According to mBEEF, Fe5Ge (P-3m1) (NM calculation) has an electronic density of states near the Fermi level (within about 0.2 eV) of 1.744 states/eV per atom and a total energy with respect to the ferromagnetically initialised solution of 798.5 meV per Fe atom.
At the r2SCAN+D3(BJ) level, C3H9ClPb (P2_1/m) (pressurized to 4 GPa) (remark: doubtful) shows an orientationally averaged effective hole mass (harmonic average) of 1.982 m0.
According to HSE06, MgPtO3 (P6_322) has a ΔE_f of -1.24 eV/atom.
According to r2SCAN+D4, C5H3I2N (Fmm2) (pressurized to 2 GPa) has an electron effective mass of 0.76 m0.
According to PBEsol, Co4Cu5 (I4/mmm) (on the lattice of Pd4Cu5) has a net magnetization of 0.78 Bohr magnetons per atom.
According to PBEsol, Al6NP4As (P3m1) (pressurized to 6 GPa) has a strong-absorption edge at α = 10 × 10⁴ cm⁻¹ of 3.305 eV, a reflectance (589 nm) of 28.58 %, a real refractive index (589 nm) of 3.291, a k (589 nm) of 0.133, a real refractive index (193 nm) of 1.612 and a k (193 nm) of 2.777.
At the PBEsol level, corundum-type gallium sesquioxide (-1.2% (10-10) biaxial strain) (remark: doubtful) shows an orientationally averaged effective hole mass (harmonic average) of 1.380 m0.
At the HSE06 level, Y2Pd2In (P4/mbm) (lattice parameters set to Np2Pd2In values) shows an electronic density of states near the Fermi level (within about 0.2 eV) of 0.424 states/eV per atom.
According to rSCAN, SnGe3Pb6 (R3m) has a calculated bandgap of 0.00 eV.
At the HSE06 level, MgCdSe2 (P-4m2) shows a calculated bandgap of 2.43 eV.
At the r²SCAN level, chalcopyrite CdSnP2 (I-42d) (-1.5% biaxial strain in the (001) plane) shows a strain energy of 3.261 meV/atom and an average in-plane stress (σ_xx + σ_yy)/2 (tensile > 0) of -1.323 GPa.
According to r²SCAN, GaAl2B2P4N (Imm2) has a unit-cell parameter a of 3.446 Å, a cell parameter along the b axis of 17.28 Å, a unit cell dimension c of 4.956 Å, a calculated density of 3.188 g/cm³ and a mean distance to the closest neighbouring atom of 1.962 Å.
According to r²SCAN, IrGe (Pnma) (pressurized to 6 GPa) has a unit-cell parameter a of 5.571 Å, a cell parameter along the b axis of 3.479 Å, a unit cell dimension c of 6.264 Å, a calculated density of 14.49 g/cm³, a mean distance to the closest neighbouring atom of 2.471 Å and a shortest Ge nearest-neighbour distance of 2.471 Å. Experimentally, IrGe (Pnma) has a = 5.611, b = 3.49, c = 6.281 Å (diffraction, on the paper's own axes).
At the r2SCAN+D3(BJ) level, C10H18Br2N4O2Sn (P-1) shows a calculated bandgap of 4.10 eV.
At the MACE-MPA-0 (machine-learned potential) level, neptunium disilicide (C2/c) (+4.5% (001) biaxial strain) shows a strain energy of 34.54 meV/atom and an average in-plane stress (σ_xx + σ_yy)/2 (tensile > 0) of 6.262 GPa.
According to SG4, Re4CrSi3 (I4/mcm) has a mean atomic volume of 13.0 Å³/atom.
At the r²SCAN level, PdAg2Sn4 (R-3m) shows a mean atomic volume of 23.3 Å³/atom.
According to r²SCAN, BiVF6 (R-3) has a mean atomic volume of 14.9 Å³/atom.
According to LDA, Fe2Al9 (P21/c) has an electronic density of states near the Fermi level (within about 0.4 eV) of 0.462 states/eV per atom.
According to r²SCAN, Ti2FeAuCo2Al2 (P-4m2) has a net magnetization of 0.00 Bohr magnetons per atom.
According to r²SCAN, AlMo3 (Fm-3m) has a calculated density of 8.521 g/cm³, a mean distance to the closest neighbouring atom of 2.711 Å, a unit-cell parameter a of 6.261 Å and an avg. NN distance at the Al site (8 neighbors) of 2.711 Å. Experimentally, AlMo3 (Pm-3n) has a density of 8.619 g/cm³ (X-ray).
At the Stillinger-Weber (force field) level, Hg3Cd3SSe5 (P3m1) shows a C44 of 22.71 GPa, a ν (Hill average) of 0.300, a longitudinal wave velocity of the polycrystalline aggregate of 3.590 km/s, a transverse sound velocity v_t of the polycrystalline aggregate of 1.919 km/s and a Θ_D (elastic) of 211.8 K.
According to MS2, PbHg3Te4 (Amm2) has an electronic density of states near the Fermi level (within about 0.2 eV) of 0.236 states/eV per atom.
At the r²SCAN level, IrCu11 (P-62m) (-1.5% (11-20) biaxial strain) shows a unit-cell parameter a of 4.393 Å, a unit cell dimension c of 8.243 Å, a calculated density of 10.58 g/cm³, a mean distance to the closest neighbouring atom of 2.498 Å, a shortest Ir nearest-neighbour distance of 2.527 Å and a maximum distance from Ir to its first-shell neighbors of 2.575 Å.